Computed values

PBE predicts that the (110) surface of L10 PtNi (P4/mmm) (5.7 Å film) has a workfunction of 5.07 eV.

When FeCu (alloy, Fm-3m) is measured, the saturation moment per atom is 1.162 μB (0 K, saturation magnetization). PBEsol predicts that FeCu (P4/mmm) has a net spin moment of 1.25 μ_B/atom.

PW91 predicts that a neutral vacancy on the Sr sublattice (V_Sr) in tetragonal NbO₆RuSr₂ (#87) (30-atom simulation cell) has a N(E) within ~0.4 eV of E_F of 0.299 states/eV per atom, an electron spin polarization in an energy window around E_F of -58.26 %, a total spin magnetic moment of the cell of 4.999 μ_B and a largest local magnetic moment (spin contribution) of 1.183 μ_B.

PBE+D3(BJ) predicts that orthorhombic Al₃AsSb₂ (#44) (remark: doubtful: it includes the strain energy of another functional's geometry) has a formation enthalpy of -0.18 eV/atom.

PBE gives hexagonal ReS₄V (#187) a N(E) within ~0.4 eV of E_F of 0.732 states/eV per atom.

As measured, O2Zr (tetragonal, P42/nmc) has a mean surface energy of 0.9 J/m² (nanostructure, surface enthalpy, nanocrystalline samples, area from XRD crystallite size, oxide melt solution calorimetry). PBE gives the (100) facet of tetragonal O₂Zr (#137) (thickness t = 5.4 Å) a surface energy γ of 1.57 J m⁻².

PBEsol gives orthorhombic AlAsGa₃P₃ (#38) a calculated bandgap energy of 1.17 eV.

PBE predicts that a neutral interstitial O atom (Oᵢ) in Au (27-atom supercell, referenced to the pure elements) (remark: doubtful) has an E_f of 1.53 eV.

PBEsol predicts that the (001) facet of orthorhombic GeMgO₂ (#62) (thickness t = 10.1 Å) has an E_vac − E_CBM of 3.71 eV.

r2SCAN gives substitutional P on the As site (P_As) (site 1 of 4) in orthorhombic Al₅As₆Ga (#25) (site fraction 1/12) a lattice parameter along the a axis of 4.003 Å, a lattice parameter b of 12.01 Å, a unit cell dimension c of 5.651 Å, a mean distance between the dopant and its 4 nearest neighbours of 2.391 Å and a per-atom volume change ΔV/V_0 of -0.938 %.

PBE predicts that the (100) facet of orthorhombic Co₂NiSi₆ (#71) (thickness t = 3.8 Å) has an average distance from each atom to its closest neighbor of 2.296 Å, a slab thickness d between the centres of the outermost atoms of 2.128 Å and a smallest interatomic separation of 2.285 Å.

LDA predicts that a sheet of monoclinic Hf₃Se₈Zr (#12) (number of layers: 1) (remark: doubtful: it includes the strain energy of another functional's geometry) has a formation enthalpy of -1.27 eV/atom.